Formula & Symmetry & Case & Method & Result & observed \\
\hline
Ga2AlAs3 & P3m1 & +1.2% biaxial strain in the (0001) plane & PET-MAD-S 1.6 (machine-learned potential) & energy relative to the unstrained cell 3.253 meV/atom; mean in-plane stress, positive in tension 1.826 GPa & - \\
rhombohedral LaFe2SbO6 & R32, No. 155 & on the lattice of LaSc2SbO6 & GGA-PBE & mean distance to the nearest neighbour 2.140 Å; mean distance from the Fe site to its 6 nearest neighbours 2.098 Å & - \\
monoclinic SnGeSiN4 & Pm, No. 6 & +1.5% biaxial strain in the (100) plane & PET-OMAD-S (machine-learned potential) & energy relative to the unstrained cell 5.054 meV/atom; mean in-plane stress, positive in tension 4.133 GPa & - \\
tetragonal PtFe3 & P4/mmm, No. 123 & on the lattice of MnFe3 & GGA-PBEsol & calculated band gap 0.0 eV & - \\
monoclinic ordered SrHf0.5Zr0.5N2 & C2/m, No. 12 & +4.5% uniaxial strain along [100] & vdW-DF-C09 & energy relative to the unstrained cell 28.12 meV/atom; uniaxial stress, positive in tension 13.95 GPa & - \\
orthorhombic Hf4Ti4Si5 & Cmmm, No. 65 & +3% biaxial strain in the (001) plane & GGA-PBE & longest distance from Hf to its first shell of neighbours 3.151 Å; strain normal to the (001) plane -3.011 % & - \\
LiIrGa2 & Fm-3m & -3% biaxial strain in the (001) plane & GGA-PBEsol & volume 14 Å³ per atom & unstrained LiIrGa2 (Fm-3m): volume = 13.53 Å³/atom (diffraction) \\
beta-tridymite SiO2 & P63/mmc & -3% uniaxial strain along [1-100], other dimensions held & DFT-LDA & energy relative to the unstrained cell 10.88 meV/atom; uniaxial stress, positive in tension -6.943 GPa & - \\